Calculated properties

With DFT (PBEsol), we obtain for Tl6WO12 in R-3 an average volume per atom of 13.6 Å³/atom. Calculations on MgInAlO4 in R3m with DD-PBE0 yield a computed electronic band gap of 5.28 eV. With BEEF-vdW, we obtain for Sr2Fe3O5 in Cmmm (fixed Sr2Cu3O5 cell) a magnetic moment per atom of 1.02 μB per atom. Calculations on La2Al3Ge in Pmm2 with r2SCAN+D3(BJ) (remark: doubtful) yield a density of states within about 0.2 eV of the Fermi energy of 0.342 states/eV per atom. Calculations on RaSrSeTe in R3m with DFT (PBEsol) yield an average volume per atom of 37.2 Å³/atom. Calculations on Ca2HfVN4 in P2/m with MACE-MPA-0 (machine-learned potential) (remark: without LO-TO splitting) yield a maximum zone-center phonon frequency (no LO-TO splitting) of 657 1/cm. With r2SCAN meta-GGA, we obtain for Ga3AlP2Sb2 in R3m an average volume per atom of 24.6 Å³/atom. With optB88-vdW, we obtain for SrPt3P in I4mm an average volume per atom of 18.9 Å³/atom. With HSE06 hybrid DFT, we obtain for Mo3PdSe8 in R-3 a density of states within about 0.4 eV of the Fermi energy of 0.178 states/eV per atom, an electron spin polarization in an energy window around E_F of -72.75 %, a maximum spin magnetic moment on a single atom of 1.780 μ_B and a PdSe2–MoSe2 mixing energy (Pbca endmembers as reference) of -0.837 meV/atom. Calculations on MgCd2Zn2O5 in R3m ((10-10) biaxial strain, ε = +1%) with SevenNet-0+D3(BJ) (machine-learned potential) yield a strain energy per atom of 1.240 meV/atom and an average in-plane stress (σ_xx + σ_yy)/2 (tensile > 0) of 1.447 GPa. With HSE06 hybrid DFT, we obtain for Ca2TiPtO6 in I4/m an average volume per atom of 11.3 Å³/atom. Calculations on LuInOS in Cmme with TASK yield a density of states within about 0.2 eV of the Fermi energy of 0.196 states/eV per atom. With HSE06 hybrid DFT, we obtain for CaAgAsO4 in I-4 a computed electronic band gap of 3.59 eV. Calculations on Sc3ZnO in P63/m with r2SCAN meta-GGA yield a computed electronic band gap of 0.00 eV. Measurements on unstrained TiPd3 (Pm-3m) find a volume of 13.94 Å³/atom (diffraction). With OFR2, we obtain for L12 TiPd3 in Pm-3m (-1.5% uniaxial strain along [111]) an average volume per atom of 14.4 Å³/atom. With DFT (PBEsol), we obtain for CdHgS2 in R3m (under 3 GPa pressure) (remark: without LO-TO splitting) a maximum zone-center phonon frequency (no LO-TO splitting) of 311 1/cm. Calculations on WPt3 in Pm-3m (on the lattice of WNi3) with rev-vdW-DF2 yield a density of states within about 0.2 eV of the Fermi energy of 1.094 states/eV per atom and an average band velocity magnitude at E_F of 4.113 10⁵ m/s. With HSE06 hybrid DFT, we obtain for CsRbO2Cl in Cm a density of states within about 0.2 eV of the Fermi energy of 0.958 states/eV per atom, a G_H of 6.43 GPa, a polycrystalline Young's modulus (Hill) of 16.90 GPa, a Poisson's ratio from the Hill-averaged bulk and shear moduli of 0.314, a longitudinal sound velocity v_l (polycrystalline) of 2.737 km/s and a polycrystalline transverse sound velocity of 1.425 km/s. Calculations on CsRbMg2Sb2 in P4mm with r2SCAN+D3(BJ) yield a static dielectric constant κ of 10.7. Calculations on Ga3BN2P2 in P-4m2 (fixed Al3BN2P2 cell) with r2SCAN meta-GGA yield an avg. NN distance r_NN of 1.966 Å and an average distance from the Ga site to its first coordination shell of 1.960 Å. Calculations on NaInS2 in R3m with DFT (PBEsol) yield an elastic Debye temperature θ_D of 290.0 K. With DFT-LDA, we obtain for Na2CdZn3AlGaS8 in P1 a heat of formation of -1.01 eV per atom. Calculations on Ga4BP5 in I-4 with DFT (PBEsol) yield a m_h* (harmonic average over directions) of 0.240 m_0, a G_H of 64.40 GPa, a polycrystalline Young's modulus (Hill) of 158.2 GPa, an elastic stiffness c11 of 169.9 GPa and an elastic stiffness c12 of 53.56 GPa. Calculations on Be2PbS3 in P-3m1 with PET-MAD-S 1.6 (machine-learned potential) yield a bulk elastic modulus of 92 GPa. Calculations on AuNO2F6 in P2/m with SevenNet-0+D3(BJ) (machine-learned potential) (remark: without LO-TO splitting) yield a maximum zone-center phonon frequency (no LO-TO splitting) of 2460 1/cm. With r2SCAN meta-GGA, we obtain for Zn3Se2Te in Imm2 a static dielectric constant κ of 10.0. With r2SCAN meta-GGA, we obtain for Cs3KRb2Au3Br3 in Cm a minimum optical phonon frequency ω_min at the Γ point (imaginary modes negative) of 30.00 1/cm, a ⟨ε_∞⟩ of 3.007 and an orientationally averaged refractive index in the long-wavelength limit of 1.734. With DFT (PBEsol), we obtain for La4Pt4Bi3Sb in Imm2 a heat of formation of -0.97 eV per atom. With MS-B86bl, we obtain for Sc2ZrMg in Pmmm an average band velocity magnitude at E_F of 2.024 10⁵ m/s. With AM05+SOC, we obtain for Bi2O2Te (bismuth oxytelluride) in I4/mmm (uniaxially strained by +1% along [001]) a density of states within about 0.2 eV of the Fermi energy of 0.094 states/eV per atom. Calculations on SnGe3O8 in Cmmm with PET-OMAD-S (machine-learned potential) yield an average volume per atom of 10.1 Å³/atom. Calculations on In4Bi3Sb in P-43m with DFT (PBEsol) yield a bulk elastic modulus of 37 GPa.